First-principles data

TmCuGaO4 (space group R3m) / r2SCAN meta-GGA (remark: 4f moments left out; the magnetic order is undecided) / maximum local magnetic moment: 0.67 μ_B / magnetization: 0.14 T / abs(P(EF)): 100 % / min(E_non-FM) − EFM: -1 meV per magnetic atom
RbCu3Te3 (space group P63/m) / r2SCAN meta-GGA (remark: the magnetic order is undecided) / maximum local magnetic moment: 0.14 μ_B / magnetization: 0.06 T / abs(P(EF)): 11 % / min(E_non-FM) − EFM: 2 meV per magnetic atom
Ca3CCl (space group P3m1) / r2SCAN meta-GGA (remark: the magnetic order is undecided) / maximum local magnetic moment: 0.63 μ_B / abs(P(EF)): 55 %
Ca4AgSi4 (space group Immm) / r2SCAN meta-GGA / maximum local magnetic moment: 0.03 μ_B / magnetization: 0.02 T / abs(P(EF)): 11 %
CrSeBr (space group I41md) / r²SCAN+rVV10 / maximum local magnetic moment: 2.96 μ_B / magnetization: 0.51 T / min(E_non-FM) − EFM: 20 meV per magnetic atom
CaMn2Bi2 (space group P21/m) / r2SCAN meta-GGA / maximum local magnetic moment: 4.36 μ_B / magnetization: 0.00 T / min(E_non-FM) − EFM: -127 meV per magnetic atom [observed: CaMn2Bi2 (trigonal CaAl2Si2-type, P-3m1): ordered moment = 3.85 μB (for Mn, neutron diffraction)]
HfV2 (space group I41/amd) / r2SCAN meta-GGA / maximum local magnetic moment: 1.07 μ_B / magnetization: 0.00 T / abs(P(EF)): 0.0 % / min(E_non-FM) − EFM: -21 meV per magnetic atom
V6AlGe (space group Pm-3) / r2SCAN meta-GGA / maximum local magnetic moment: 0.29 μ_B / magnetization: 0.26 T / abs(P(EF)): 25 %